[PBEsol+D3] sodium magnesium fluoride in Cmcm, input structure: Cmcm, No. 63: formation energy from the elements = -3.42 eV per atom; vs experiment: NaMgF3 (Pnma): formation enthalpy -1702 kJ/mol (powder, 298 K, precipitation calorimetry)
[AM05] B4PN3 in P-43m: formation energy from the elements = -0.77 eV per atom
[DFT-PBEsol] CaIn2Sn in P4/mmm: formation energy from the elements = -0.41 eV per atom
[SCAN] epsilon-cobalt monosilicide (remark: doubtful: it includes the strain energy of another functional's geometry): formation energy from the elements = -0.54 eV per atom; vs experiment: formation enthalpy -24 kcal/mol (FeSi type)
[WC] lanthanum ferrite in R-3c (remark: doubtful: it includes the strain energy of another functional's geometry): formation energy from the elements = -2.45 eV per atom; vs experiment: LaFeO3 (Pnma): formation enthalpy -1374 kJ/mol (298 K)
[PET-OMAD-S (machine-learned potential)] Mg6LuHf in P-6m2: formation energy from the elements = 0.08 eV per atom
[DFT (LDA)] CuSnO2 in P4mm (remark: doubtful: it includes the strain energy of another functional's geometry): formation energy from the elements = -1.00 eV per atom
[DFT-r2SCAN] cubic perovskite SRO (remark: doubtful: it includes the strain energy of another functional's geometry): formation energy from the elements = -2.05 eV per atom
[DFT-r2SCAN] HfZrTi2O8 in P422 (remark: doubtful: it includes the strain energy of another functional's geometry): formation energy from the elements = -3.56 eV per atom
[DFT-PBE] ordered Hf0.5Zr0.5O2 in Pc (remark: doubtful: it includes the strain energy of another functional's geometry): formation energy from the elements = -3.63 eV per atom
[DFT-PBE] CdScS2Cl in P2/m (remark: doubtful: it includes the strain energy of another functional's geometry): formation energy from the elements = -1.08 eV per atom
[DFT-PBEsol] VTaCSi in R3m: formation energy from the elements = -0.46 eV per atom
[DFT-r2SCAN] InNaSe in P4/mmm (remark: doubtful: it includes the strain energy of another functional's geometry): formation energy from the elements = -0.56 eV per atom
[DFT-PBE] SrFe2SnO6 in P4/mmm: formation energy from the elements = -1.52 eV per atom
[DFT (LDA)] NaLaZr2O6 in Amm2 (remark: doubtful: it includes the strain energy of another functional's geometry): formation energy from the elements = -3.45 eV per atom
[DFT-PBEsol] Cs2FI in P4/mbm: formation energy from the elements = -2.13 eV per atom